Calculated properties

| Formula | Symmetry | Functional | Remark | Result | experiment |
|---|---|---|---|---|---|
| ReNCl2 | Imm2 | rev-vdW-DF2 | - | total magnetic moment per atom 0.00 μB per atom | - |
| MnVSe2 | P-3m1 | HSE | - | theoretical E_gap 2.68 eV | - |
| Zr2CoAuSn2 | I-42d | r²SCAN | - | average volume per atom 20.7 Å^3/atom | - |
| Cd3GaSb3 | P42/ncm | r2SCAN+rVV10 | - | theoretical E_gap 0.00 eV | - |
| NaMnS2 | I-42d | r²SCAN | - | calculated density 2.82 g/cm3; energy of cohesion 3.57 eV atom⁻¹ | - |
| Na2Li3(N3)5 | C2/m | HSE | - | theoretical min. direct gap 5.43 eV | - |
| Hg7O6Cl2 | P-1 | r²SCAN | - | calculated density 9.03 g/cm3; energy above the convex hull of competing phases 32 meV per atom; energy of cohesion 1.99 eV atom⁻¹ | - |
| BaSr2Ag3P3 | P6322 | r²SCAN | - | total magnetic moment per atom 0.00 μB per atom | - |
| Cu3MoO6 | P1 | r²SCAN | - | maximum local magnetic moment 0.60 Bohr magnetons; μ0M 0.00 T; energy of the lowest non-ferromagnetic order relative to the ferromagnetic state -25 meV per magnetic atom | - |
| Ge5Sb4I10 | P-3m1 | r2SCAN+rVV10 | - | calculated density 5.28 g/cm3; energy above the convex hull of competing phases 27 meV per atom; energy of cohesion 2.65 eV atom⁻¹ | - |
| LiClO4 | P2_1/m | r2SCAN+rVV10 | - | E_form -0.69 eV atom⁻¹ | LiClO4 (Pnma): formation enthalpy = -381 kJ/mol (298.15 K) |
| Ba2Co2O5 | I4/mmm | r²SCAN | - | maximum local magnetic moment 2.38 Bohr magnetons; μ0M 0.00 T; Fermi-level spin polarization magnitude 0.0 %; energy of the lowest non-ferromagnetic order relative to the ferromagnetic state -111 meV per magnetic atom | - |
| TlAlSe2 | I4/mcm | HSEsol | - | theoretical E_gap 0.85 eV | - |
| K4Pb3O8 | R-3m | r²SCAN | - | calculated density 6.17 g/cm3; energy of cohesion 3.55 eV atom⁻¹ | - |
| BOF | P2_1 | r2SCAN+D4 | - | total magnetic moment per atom 0.00 μB per atom | - |
| Th2SbTe4 | P4_2/nmc | r2SCAN+rVV10 | - | theoretical E_gap 0.00 eV | - |
| CsRuSe2 | C2/c | r²SCAN | - | calculated density 5.00 g/cm3; energy above the convex hull of competing phases 47 meV per atom; energy of cohesion 3.74 eV atom⁻¹ | - |
| SeO2 | Pmc2_1 | r2SCAN+rVV10 | - | average volume per atom 15.5 Å^3/atom | SeO2 (P42/mbc): volume = 14.65 Å³/atom (173 K, diffraction) |
| MoRe4Ni3 | Amm2 | r²SCAN | - | E_form 0.02 eV atom⁻¹ | - |
| HoFe4Ge2 | Pnnm | GGA-PBE | 4f moments left out | maximum local magnetic moment 1.99 Bohr magnetons; μ0M 0.00 T; Fermi-level spin polarization magnitude 0.0 %; energy of the lowest non-ferromagnetic order relative to the ferromagnetic state -58 meV per magnetic atom | - |
| Hg2O | P2/c | r2SCAN+rVV10 | - | average volume per atom 18.5 Å^3/atom | - |
| Na2Te | Fm-3m | r2SCANh | - | theoretical E_gap 3.13 eV | - |
| BiCmCl6 | P-3 | r2SCAN+D4 | - | theoretical E_gap 3.76 eV | - |
| LiCo3C | Pm-3m | r²SCAN | - | average volume per atom 10.6 Å^3/atom | - |